DFT results

Ru4Co2PtNi [Amm2] by HSE06 (remark: doubtful: the cell isn't fully relaxed) -> volume 13.4 Å³/atom
WRhNi2 [I4/mmm, tetragonal], ε_biax = -1% in the (100) plane by MACE-MPA-0 (machine-learned potential) -> volume 12.9 Å³/atom
CrSn2O6 [P4_2/mnm, tetragonal] by r2SCAN -> volume 11.2 Å³/atom
K2GeBr6 [I4/m, tetragonal] by PBEsol+D3 -> volume 29.2 Å³/atom
K2LiBi [Cmcm] by HSE06 -> volume 37.6 Å³/atom
TaP [I4_1md, tetragonal], under uniaxial strain of -0.8% in the [110] direction by PBEsol -> volume 15.4 Å³/atom
Ti4CoNiAl5 [Pm, monoclinic], ε_biax = -3% in the (010) plane by CHGNet 0.3.0 (machine-learned potential) -> volume 15.5 Å³/atom
CoRuSb2 [P21/m] by PET-OMat-S (machine-learned potential) -> volume 17.9 Å³/atom
ordered Ti2Sn0.5Si0.5C [P-6m2, hexagonal], under uniaxial strain of -1% in the [11-20] direction by HSE06 -> volume 13.6 Å³/atom
Cd2CoSn [P6_3/mmc, hexagonal] by SevenNet-l3i5 (machine-learned potential) -> volume 18.9 Å³/atom
SnSi2 [P6/mmm, hexagonal] by GFN1-xTB (tight binding) (remark: doubtful: it relaxed to a cell whose proportions differ from the given one's by over 8%) -> volume 17.1 Å³/atom
Sr2Pd4ZnSi3 [P-4m2, tetragonal] by PBEsol -> volume 18.3 Å³/atom
CsGaSe3 [Cc, monoclinic] by HSE06 -> volume 35.4 Å³/atom; vs experiment: CsGaSe3 (P21/c): volume 32.34 Å³/atom (diffraction)
InGaAl3Sb5 [R3m], +3% biaxial strain in the (0001) plane by r2SCAN -> volume 31.9 Å³/atom
MgTi3Ru4 [R-3m, rhombohedral], ε_biax = -1% in the (0001) plane by PET-OMat-S (machine-learned potential) -> volume 14.5 Å³/atom
VTaMoIr [F-43m, cubic] by MS-B86bl -> volume 15.1 Å³/atom
IrCr2AsO8 [Cmmm] by MACE-MPA-0 (machine-learned potential) -> volume 10.4 Å³/atom
Mn3N2 [I4/mmm] by MACE-MPA-0 (machine-learned potential) -> volume 9.4 Å³/atom
La2NiAs [Pnma, orthorhombic] by SevenNet-0 (machine-learned potential) -> volume 25.1 Å³/atom
C2H5NO2 [P1, triclinic], at p = 4 GPa by LDA -> volume 6.2 Å³/atom; vs experiment: C2H5NO2 (P1) at ambient pressure: volume 7.79 Å³/atom (290 K, diffraction)
CrRh3 [Pmmn, orthorhombic] by PBEsol -> volume 12.9 Å³/atom
ordered In0.25Al0.75Sb0.5As0.5 [R3m, rhombohedral] by r2SCAN -> volume 27.4 Å³/atom
P2Te3 [C2/m, monoclinic] by rev-vdW-DF2 (remark: doubtful: it relaxed to a cell whose proportions differ from the given one's by over 8%) -> volume 26.1 Å³/atom
Hf6AlGaN [F-43m, cubic] by PET-OMat-S (machine-learned potential) -> volume 18.6 Å³/atom